GGA-PBE run on Al₅CuW₂ (Cmmm), Ni dopant on a Cu site (Ni_Cu), (110)-oriented, in-plane biaxial strain of +1.6%, 1 of 4 sites doped finished: density of states within about 0.4 eV of the Fermi energy = 0.291 states/eV per atom
PBE+D3(BJ) run on Si2CGe (Pmc21), neutral Si vacancy (site 2 of 2), 32-atom cell finished: density of states within about 0.4 eV of the Fermi energy = 0.132 states/eV per atom
GGA-PBEsol run on C₅Ta₂Zr₃ (C2/m), Ti dopant on a Zr site (Ti_Zr) (site 2 of 2), site fraction 1/9 (remark: doubtful) finished: density of states within about 0.4 eV of the Fermi energy = 0.280 states/eV per atom
GGA-PBEsol run on TaWMoN3 (P3m1), Nb substituting for Ta, 1 in 4 finished: density of states within about 0.4 eV of the Fermi energy = 0.462 states/eV per atom
r²SCAN run on C₂SiW (R3m) finished: density of states within about 0.4 eV of the Fermi energy = 0.374 states/eV per atom
LAK run on Ge₂Pd₂Sr (I4/mmm) finished: density of states within about 0.4 eV of the Fermi energy = 0.512 states/eV per atom
GGA-PBEsol run on GaInPSb (P3m1), neutral O interstitial defect (Oᵢ), 36-site supercell finished: density of states within about 0.4 eV of the Fermi energy = 0.161 states/eV per atom
PW91 run on NbSi₈Ti₃ (Amm2) finished: density of states within about 0.4 eV of the Fermi energy = 0.332 states/eV per atom
GGA-PBE run on LiMn₂NaS₄ (Pmm2), As dopant on a S site (As_S) (site 1 of 4), As doping level: 12.5% (remark: not the ground state) finished: density of states within about 0.4 eV of the Fermi energy = 0.267 states/eV per atom, spin polarization P close to the Fermi level = 50.00 %, net spin magnetization integrated over the cell = 15 μB, largest local spin magnetic moment μ_spin = 3.578 μB
GGA-PBE run on Ca2Mg3Si (R-3m), Al substituting for Si, 1 in 4 finished: density of states within about 0.4 eV of the Fermi energy = 0.631 states/eV per atom
GGA-PBEsol run on C₆Ta₅Zr (P3̄m1), S dopant on a C site (S_C) (site 1 of 3), site fraction 1/24 finished: density of states within about 0.4 eV of the Fermi energy = 0.290 states/eV per atom
GGA-PBEsol run on Mo₃Ta₃W (R3m), neutral Ta vacancy defect (v_Ta) (site 3 of 3), 28-site supercell finished: density of states within about 0.4 eV of the Fermi energy = 0.701 states/eV per atom
GGA-PBE run on cobalt metal (Co) (Fm3̄m) finished: density of states within about 0.4 eV of the Fermi energy = 1.132 states/eV per atom, spin polarization P close to the Fermi level = -70.34 %, largest local spin magnetic moment μ_spin = 1.686 μB [observed: Co (cubic close-packed (fcc), nanocrystalline, Fm-3m): ordered moment 1.8 μB (film, 21.6 nm, for Co, 300 K, SQUID magnetometry)]
DFT-LDA run on HfZrCoNi3Si4 (P2) finished: density of states within about 0.4 eV of the Fermi energy = 0.612 states/eV per atom, spin polarization P close to the Fermi level = -1.66 %, largest local spin magnetic moment μ_spin = 0.405 μB
GGA-PBEsol run on hcp aluminium, neutral N interstitial defect (Nᵢ), 36-site supercell finished: density of states within about 0.4 eV of the Fermi energy = 0.391 states/eV per atom
revPBE run on MoNiP (P-62m), neutral Mo vacancy, 27-atom cell finished: density of states within about 0.4 eV of the Fermi energy = 0.606 states/eV per atom
GGA-PBEsol run on AgCuSn (I4/mmm), Au dopant on a Cu site (Au_Cu), Au doping level: 25% finished: density of states within about 0.4 eV of the Fermi energy = 0.333 states/eV per atom
GGA-PBE run on CoFeNi (I4mm) finished: density of states within about 0.4 eV of the Fermi energy = 1.073 states/eV per atom, spin polarization P close to the Fermi level = -62.36 %, largest local spin magnetic moment μ_spin = 2.629 μB
GGA-PBE run on AuPd (Pm3̄m) (remark: doubtful) finished: density of states within about 0.4 eV of the Fermi energy = 0.629 states/eV per atom, mixing energy relative to Au and Pd in the Im3̄m structure = -101.8 meV atom⁻¹
GGA-PBEsol run on CoNi4Si10 (Immm) (remark: doubtful: the average over energy may be far from the value at the Fermi level itself, and can even change the other way) finished: density of states within about 0.4 eV of the Fermi energy = 0.223 states/eV per atom
MS2 run on HfNbO₄ (Pc) (remark: doubtful: the average over energy may be far from the value at the Fermi level itself, and can even change the other way) finished: density of states within about 0.4 eV of the Fermi energy = 0.394 states/eV per atom
r²SCAN run on ordered W₀.₃₇₅Mo₀.₆₂₅N (Pm), neutral O interstitial defect (Oᵢ), 32-site supercell finished: density of states within about 0.4 eV of the Fermi energy = 0.366 states/eV per atom
DFT-LDA run on Ti2InN (P63/mmc), neutral In-on-Ti antisite, 32-atom cell finished: density of states within about 0.4 eV of the Fermi energy = 0.491 states/eV per atom
GGA-PBE run on NbW₆ (Fmmm) finished: density of states within about 0.4 eV of the Fermi energy = 0.435 states/eV per atom
SCAN run on filled skutterudite LaP₁₂Ru₄ finished: density of states within about 0.4 eV of the Fermi energy = 0.215 states/eV per atom
r²SCAN run on Al₃Pt₂ (P3̄m1), neutral Al on the Pt site (Al_Pt), 30-site supercell finished: density of states within about 0.4 eV of the Fermi energy = 0.176 states/eV per atom
GGA-PBE run on Co₉Ta₂Ti (P4/mmm) finished: density of states within about 0.4 eV of the Fermi energy = 1.074 states/eV per atom
GGA-PBEsol run on ordered Hf₀.₅Ti₀.₅Si₂ (Amm2), neutral Ti on the Si site (Ti_Si) (site 3 of 4), 30-site supercell finished: density of states within about 0.4 eV of the Fermi energy = 0.379 states/eV per atom
WC run on FeAl6 (Cmcm), neutral O interstitial, 28-atom cell finished: density of states within about 0.4 eV of the Fermi energy = 0.356 states/eV per atom
r²SCAN run on LiMgPtSn (F-43m), Zn substituting for Mg, 1 in 8 finished: density of states within about 0.4 eV of the Fermi energy = 0.239 states/eV per atom
r²SCAN run on Ir₃Pa (P4/mmm), neutral Ir on the Pa site (Ir_Pa), (001)-oriented, in-plane biaxial strain of +2.4%, supercell size 32 atoms finished: density of states within about 0.4 eV of the Fermi energy = 0.705 states/eV per atom
SCAN run on famatinite Cu₃S₄Sb, Pt dopant on a Cu site (Pt_Cu) (site 1 of 2), site fraction 1/12 finished: density of states within about 0.4 eV of the Fermi energy = 0.359 states/eV per atom